formula & symmetry & case & expt. & method & result \\
\hline
Zr₁₂C₈S₅ & R3m, no. 160 & - & - & r2SCAN meta-GGA & computed band-gap energy 0.00 eV \\
Zr₂InN MAX phase (0001) & - & - & - & r2SCAN meta-GGA & specific surface energy 1.86 J/m^2 \\
CuAlTe₂ (copper aluminum telluride) & I4̄2d, no. 122 & (102) face & - & r2SCAN meta-GGA & specific surface energy 0.45 J/m^2 \\
ScAlO₃ (scandium aluminum oxide) & R3̄, no. 148 & - & ScAlO3 (Pnma): volume = 9.30 Å³/atom (diffraction) & r2SCAN meta-GGA & volume per atom 10.0 Å³ per atom \\
GaGeH₃CO₃ & R3̄, no. 148 & - & - & r2SCAN+D4 & ΔEf -1.13 eV per atom \\
BaThO₃ (barium thorium oxide) & R3̄, no. 148 & - & - & r2SCAN+rVV10 & magnetic moment 0.00 μB per atom \\
PbHfO3 & Pbam & - & band gap = 3.4 eV (perovskite, optical measurement) & DD-r2SCANH with spin-orbit coupling & computed band-gap energy 4.07 eV \\
intermetallic ThScBi & I4/mmm, no. 139 & - & - & r2SCAN+rVV10 & volume per atom 28.4 Å³ per atom \\
ThMgAsN & P4/nmm & - & - & r2SCAN meta-GGA & incompressibility 77 GPa \\
Sc₂AlSiSe₄ & P3̄m1, no. 164 & - & - & HSE06 hybrid DFT & computed band-gap energy 0.90 eV \\
Lu₂O₂S & P3̄m1, no. 164 & - & - & r2SCAN meta-GGA & volume per atom 15.4 Å³ per atom \\
NaLiZn₂As₂ (sodium lithium zinc arsenide) & I4̄2d, no. 122 & - & - & G0W0 from r2SCAN (with r2SCAN's spin-orbit coupling added) & computed lowest direct energy gap at the G0W0 level including spin–orbit interaction 1.04 eV; computed energy difference between the lowest direct and fundamental quasiparticle gaps (G₀W₀ including spin–orbit coupling) 0.00 eV \\
Ta₃NbSi₂ (tantalum niobium silicide) & Cmmm, no. 65 & (131) face & - & DFT (PBEsol) & specific surface energy 2.76 J/m^2 \\
Sc3TaFe8 & P-4m2 & - & - & r2SCAN meta-GGA & incompressibility 139 GPa \\
Li5TaMo5Se8 & P1 & - & - & r2SCANh & magnetic moment 0.00 μB per atom \\
CaZrSb₂ (calcium zirconium antimonide) & R3̄m, no. 166 & compare: mixture & - & RPBE & GGA-RPBE atomic volume 29.20 Å³ per atom; ΔEf (RPBE) -0.785 eV per atom \\